First-principles data

Cs<sub>2</sub>ZrI<sub>6</sub>(111) surface (Fm-3m, cubic), thickness t = 20.0 Å; DFT (r2SCAN); ionization potential: 5.86 eV
MoPt<sub>3</sub>SSe<sub>4</sub>Te<sub>3</sub> (Pm, monoclinic); DFT (LDA) (remark: doubtful: it includes the strain energy of another functional's geometry); Mo<sub>4</sub>SSe<sub>4</sub>Te<sub>3</sub>–Pt<sub>4</sub>SSe<sub>4</sub>Te<sub>3</sub> mixing energy (Pm endmembers as reference): 94.24 meV per atom
WReS<sub>4</sub> (C2/m, monoclinic), two-dimensional (2D) nanosheet, 1-layer-thick film; r2SCAN+D3(BJ); density of states N(E) averaged over approximately E<sub>F</sub> ± 0.2 eV: 0.519 states/eV per atom
Zr<sub>3</sub>WO<sub>8</sub> (P1, triclinic); DFT-PBEsol (remark: doubtful: the cell and its end members may not have kept one structure); ZrO<sub>2</sub>–WO<sub>2</sub> mixing energy (P21/c endmembers as reference): 65.12 meV per atom
SnGeO4 (P21/c), (001) surface, 9.8 Å film; HSE06@PBE; conduction band minimum below the vacuum level: 6.53 eV
WMoSe<sub>4</sub> (C2/m, monoclinic); optB88-vdW; computed lowest direct bandgap: 1.221 eV [expt.: WMoSe4 (alloy, P63/mmc): smallest direct gap = 1.6 eV (80 K, reflectance)]
AlBP<sub>2</sub> (P3m1, trigonal), silicon-on-boron substitution (SiB) (site 3 of 3), on 1 of 9 sublattice sites; DFT-PBEsol; ΔE<sub>sub</sub>: 0.06 eV
Pt<sub>2</sub>Se<sub>3</sub>Te (P-3m1, trigonal), neutral selenium-on-platinum antisite (SePt) (site 1 of 3), 36-atom supercell; PBE+D3(BJ); mean outward NN displacement Δr around the defect: 0.153 Å; largest displacement magnitude among host-lattice atoms: 0.155 Å
rutile GeO<sub>2</sub>(001) surface, thickness t = 10.2 Å; HSE06@PBE; computed VBM–CBM gap: 2.08 eV [expt.: bulk GeO2 (rutile, P42/mnm): band gap = 4.68 eV (10 K, optical absorption)]
ZrTiSi<sub>2</sub>(100) surface (Pmn2<sub>1</sub>, orthorhombic), thickness t = 3.7 Å; DFT-PBE; density of states N(E) averaged over approximately E<sub>F</sub> ± 0.2 eV: 0.728 states/eV per atom
HfSnN2Cl2, sheet; DFT-PBE; ionization potential: 7.27 eV
GeI<sub>2</sub> (R-3m, rhombohedral), two-dimensional (2D) nanosheet, 2L; PBE0@PBE; ionization potential: 6.53 eV
HfZrTiN<sub>3</sub> (Imm2, orthorhombic), neutral vacancy on the titanium sublattice (VTi), 30-atom supercell, referenced to the pure elements; DFT-PBEsol; ΔE<sub>f</sub>: 2.69 eV
RuCoAl<sub>2</sub>(110) surface (P4/mmm, tetragonal), thickness t = 6.2 Å; DFT-PBEsol; ⟨d<sub>NN</sub>⟩: 2.472 Å; film thickness (nucleus to nucleus): 4.156 Å; shortest nearest-neighbor distance: 2.397 Å
Zr<sub>2</sub>CN(110) surface (P4/mmm, tetragonal), thickness t = 11.6 Å; RPBE (remark: doubtful: it includes the strain energy of another functional's geometry); E<sub>surf</sub>: 1.25 J/m2
L12 LaPd3 (Pm-3m), (111) surface, 9.6 Å film; DFT (r2SCAN); work function: 3.50 eV
delafossite CuRhO<sub>2</sub>, manganese-on-rhodium substitution (MnRh), on 1 of 7 sublattice sites; DFT-PBEsol (remark: doubtful); net spin magnetisation per cell: 4 μB
Sn<sub>3</sub>ZnO<sub>4</sub> (P-1, triclinic); PBE+D3(BJ); a-axis lattice constant: 5.934 Å; lattice parameter b: 5.988 Å; unit cell dimension c: 8.036 Å
InPS<sub>4</sub> (I-4, tetragonal), neutral hydrogen at an interstitial site (H<sub>i</sub>), 30-atom supercell, referenced to the pure elements; MACE-MPA-0 (machine-learned potential); ΔE<sub>f</sub>: 0.05 eV
SnSe, sheet; DFT (LDA); ionization potential: 4.40 eV
Mg<sub>3</sub>ZnO<sub>4</sub> (Pmm2, orthorhombic), nitrogen-on-oxygen substitution (NO) (site 3 of 4), on 1 of 16 sublattice sites; DFT-PBEsol; net spin magnetisation per cell: 1 μB; largest atomic spin magnetic moment: 0.329 μB
chalcopyrite CuInSe2 (I-42d), (110) surface, 6.1 Å film; MS2; ionization potential: 5.20 eV [expt.: CuInSe2 (I-42d): ionisation energy = 5.65 eV (single crystal, (011) face, photoelectron spectroscopy)]
CdMg4ZnO6 (P1); DFT (r2SCAN) (remark: doubtful: it includes the strain energy of another functional's geometry); ΔE<sub>f</sub>: -2.41 eV per atom
Nb4N5 (I4/m), (001) surface, 4.3 Å film; PET-OMat-S (machine-learned potential); E<sub>surf</sub>: 1.07 J/m2